DFT results

The neutral V(S) defect (site 2 of 2) in ordered CdS₀.₂₅Se₀.₇₅ in P3m1 (48-atom cell) was studied in HSE06, where its calculated largest eigenvalue gap in the neighborhood of the Fermi level equals 1.559 eV and its calculated HOMO-LUMO gap equals 1.559 eV.
When undoped YVO4 (I41/amd) is measured, the band gap is 3.8 eV. A neutral V-on-Y antisite in scheelite-type YVO4 in I41/a (24-atom cell) was studied in r²SCANh (remark: doubtful), where its calculated largest eigenvalue gap in the neighborhood of the Fermi level equals 2.295 eV.
Within HSE06, the Ag(Cd) defect in CdIn₂O₄ (cadmium indate) in I4₁/amd (1 in 4) (remark: doubtful: the run may have ended in a false, metastable or unconverged electronic or spin state) is found to have a calculated largest eigenvalue gap in the neighborhood of the Fermi level of 1.169 eV, a calculated HOMO-LUMO gap of 0.000 eV and a largest on-site spin moment of 0.341 Bohr magnetons.
The neutral V(O) defect (next to 1 Nb) in La₂NbO₅ in I4/m (32-atom cell) was studied in HSE06 (remark: doubtful: the moment doesn't fit the electron count, so bands are partly filled on this k-mesh), where its calculated largest eigenvalue gap in the neighborhood of the Fermi level equals 1.140 eV, its calculated HOMO-LUMO gap equals 0.000 eV, its total spin moment per cell equals 1 Bohr magnetons and its largest on-site spin moment equals 0.374 Bohr magnetons.
The neutral V(Zr) defect in Tl₂ZrS₃ in P2₁/m (24-atom cell) was studied in HSE06, where its calculated largest eigenvalue gap in the neighborhood of the Fermi level equals 0.963 eV and its calculated HOMO-LUMO gap equals 0.963 eV.
Within DD-PBE0, LT-TiPtGe is found to have a calculated largest eigenvalue gap in the neighborhood of the Fermi level of 1.204 eV and a calculated HOMO-LUMO gap of 1.204 eV.
Within HSE06, V substituting for Ag (site 1 of 2) in Ag3PSe4 in Pmn21 (8.33% V) is found to have a calculated largest eigenvalue gap in the neighborhood of the Fermi level of 1.221 eV and a calculated HOMO-LUMO gap of 1.221 eV.
In the lab, undoped SrO (Fm-3m) shows a band gap of 6.0 eV. Within HSE06, W substituting for Sr in rock-salt SrO in Fm-3m (1 in 16) (remark: doubtful: the moment doesn't fit the electron count, so bands are partly filled on this k-mesh) is found to have a calculated largest eigenvalue gap in the neighborhood of the Fermi level of 2.361 eV, a calculated HOMO-LUMO gap of 0.000 eV, a total spin moment per cell of 3 Bohr magnetons and a largest on-site spin moment of 2.232 Bohr magnetons.
Measurements on undoped Lu2Si2O7 (C2/m) find an optical gap of 7.15 eV (10 K, exciton peak in synchrotron VUV luminescence excitation). Within DD-r²SCANH, H substituting for O (site 3 of 3) in Lu2Si2O7 in C2/m (1 in 28) is found to have a calculated largest eigenvalue gap in the neighborhood of the Fermi level of 3.817 eV, a calculated HOMO-LUMO gap of 3.675 eV, a total spin moment per cell of 1 Bohr magnetons and a largest on-site spin moment of 0.099 Bohr magnetons.
Within r²SCAN+D3(BJ)-ATM, ordered In₀.₄Al₀.₆P in I4̄m2 is found to have a calculated largest eigenvalue gap in the neighborhood of the Fermi level of 1.684 eV and a calculated HOMO-LUMO gap of 1.684 eV.
Measurements on Y2O3 (cubic, Ia-3) find a band gap of 5.6 eV. Within HSE06, A-type Y2O3 in P-3m1 is found to have a calculated largest eigenvalue gap in the neighborhood of the Fermi level of 5.765 eV and a calculated HOMO-LUMO gap of 5.765 eV.
Within evGW@r²SCAN, NaPb₂O₆I in P2₁/c is found to have a calculated largest eigenvalue gap in the neighborhood of the Fermi level of 5.217 eV and a calculated HOMO-LUMO gap of 5.217 eV.